When O2 Zr1 (Pbca) is calculated with HSE06@PBE, the calculated direct band gap is 5.791 eV. In the lab, O2 Zr1 (monoclinic, P21/c) shows a smallest direct gap of 5.3 eV (electron energy loss spectroscopy).
When wolframite-type MgWO4 (P2/c) is calculated with DFT-HSE06, the calculated direct band gap is 4.976 eV. When it is measured, the optical gap is 4.17 eV (at an unstated temperature, by ultraviolet–visible spectroscopy, on a sample made by solid-state reaction).
When La2CCl2 (P-3m1) (on the lattice of Gd2CCl2) is calculated with r2SCAN+SOC, the calculated direct band gap is 0.391 eV.
We ran DFT-r2SCAN on Au1 Br2 Cl1 K2 Rb2 (P2/m) ((001) biaxial strain, ε_∥ = +3.6%, ε_⊥ = 0) and found that its calculated direct band gap is 3.578 eV.
When ordered MgS0.6Te0.4 (Immm) is calculated with DFT-HSE06, the calculated direct band gap is 0.976 eV.
When Zr5S4Se6 (C2/m) is calculated with HSE06+D3(BJ), the calculated direct band gap is 1.318 eV.
When scheelite-type CaMoO4 is calculated with HSEsol, the calculated direct band gap is 4.994 eV. In experiments on CaMoO4 (I41/a), the band gap is 3.79 eV (tetragonal scheelite, powder, UV-vis diffuse reflectance).
We ran HSEsol on F6 In2 Zr1 (P-31m) (at p = 3 GPa) and found that its calculated direct band gap is 2.505 eV.